| Crystal | Space group | Case | Method | Remark | Result | expt. |
|---|---|---|---|---|---|---|
| Ba₂GaSe₄ | P2₁/c | - | HSE06+D3 | - | volume 29 Å³/atom | - |
| Ca₅(BO₃)₃F | Cm | on the r2SCAN structure | CAM-B3LYP | - | calculated least direct gap 9.21 eV | - |
| tetragonal TlInTe2 | I4/mcm | on the r2SCAN+rVV10 structure | G0W0 from HSE06 | - | calculated band gap 1.3 eV | band gap 0.86 eV (indirect) |
| ZrCl₃ | P6₃/mcm | - | optB88-vdW | - | spin moment of Zr 0.00 μB | - |
| Ce₃Ga₃Ge₂O₁₀S₃ | P6̄2c | - | HSE06+D3 | - | calculated band gap 3.1 eV | - |
| rock-salt VN | Fm3̄m | - | PBE+U | in its own antiferromagnetic order | net moment 0.0 μB/atom | - |
| Na2In2GeSe6 | Cc | - | HSE06 | - | calculated band gap 2.5 eV | optical gap 2.47 eV (at an unstated temperature) |
| KV4O10 | Cmcm | - | r2SCAN+rVV10 | without LO-TO splitting | top optical phonon 1081 cm-1 | - |
| paratellurite (TeO₂) | - | - | revPBE | - | energy of formation -0.8 eV/atom | formation enthalpy -322.4 kJ/mol (298 K) |
| CrB | Cmcm | - | AM05 | - | spin moment of Cr 0.00 μB | - |
| Mn5Si3-type Ti₅Si₃ | - | - | HSE06 | - | bulk modulus 157 GPa | bulk modulus 140 GPa (single crystal, Hill average of elastic constants measured by resonance) |
| lacunar spinel GaV4Se8 | F-43m | - | PBEsol | - | spin moment of V 1.12 μB | - |
| α-SnSe | Pnma | - | r2SCAN | - | elastic constant C66 15.7 GPa | - |
| chalcopyrite CuGaS₂ | - | - | r2SCAN | - | volume 19 Å³/atom | volume 18.75 Å³/atom (diffraction) |
| MgO | - | on the r2SCAN structure | GLLB-SC | - | calculated least direct gap 8.32 eV | band gap 7.8 eV (rock-salt, approximate) |
| tetragonal PbTiO3 | P4mm | - | PBE+D3 | - | volume 13 Å³/atom | volume 12.66 Å³/atom (90 K, diffraction) |
| chalcopyrite AgGaSe2 | I-42d | on the r2SCAN structure | HSE06 | - | calculated band gap 1.4 eV | band gap 1.83 eV (direct) |
| L12 ScAl₃ | - | - | LDA | - | energy of formation -0.5 eV/atom | formation enthalpy -174 kJ/mol (L12 ordered cubic, 300 K) |
| MgBr₂ | P3̄m1 | - | B3LYP | it relaxed far from the starting structure | lattice constant a 3.918 Å; lattice constant c 10.602 Å | a = 3.841 Å (CdI2 type) |
| YBCO-124 (Ba2YCu4O8) | - | - | vdW-DF-cx | - | energy of formation -1.8 eV/atom | - |
| otavite (CdCO₃) | - | - | LAK | - | isotropic shear modulus 36.4 GPa; isotropic Young's modulus 98.2 GPa; isotropic Poisson's ratio 0.348; elastic constant C11 189 GPa; elastic constant C12 96.8 GPa; elastic constant C13 81.6 GPa | - |
| YGa | Cmcm | - | rev-vdW-DF2 | - | volume 24 Å³/atom | volume 23.79 Å³/atom (diffraction) |
| hexagonal ReB₂ | - | - | HSEsol | - | volume 9 Å³/atom | volume 9.08 Å³/atom (diffraction) |
| beta-NaBH₄ | P4₂/nmc | - | revPBE+D3 | - | energy of formation -0.3 eV/atom | NaBH4 (Fm-3m): formation enthalpy -0.3258 eV/atom (298 K) |
| GdCd₄O(BO₃)₃ | Cm | - | HSEsol | - | lattice constant a 7.859 Å; lattice constant b 15.570 Å; lattice constant c 3.501 Å; cell angle β 100.06 degrees | - |
| pyrite-type NiS2 | Pa-3 | - | PBE0 | - | bulk modulus 89 GPa | bulk modulus 109 GPa (vaesite, isothermal, linear P-V fit to 4 GPa, static compression) |
| rock-salt VO | Fm3̄m | - | MS2 | - | calculated band gap 1.6 eV | - |
| LaIr₃ | R3̄m | - | revPBE | - | lattice constant a 5.434 Å; lattice constant c 26.793 Å | a = 5.32, c = 26.34 Å (rhombohedral PuNi3 type, hexagonal setting, diffraction) |
| Ni₂SiO₄ spinel | - | - | LAK | - | spin moment of Ni 1.70 μB | Ni2SiO4 (Pnma): ordered moment 2.03 μB (for Ni, 2 K, neutron powder diffraction) |
| L12 Mn₃Ir | - | - | PBEsol | - | volume 12 Å³/atom | - |
| Co₂MnGe | Fm3̄m | - | HSE06 | in its own antiferromagnetic order | net moment 0.0 μB/atom | saturation moment per atom 1.27 μB (low temperature compared to Tc, SQUID magnetometry) |
| B1 GdAs | - | - | AM05 | - | lattice constant a 5.809 Å | a = 5.854 Å |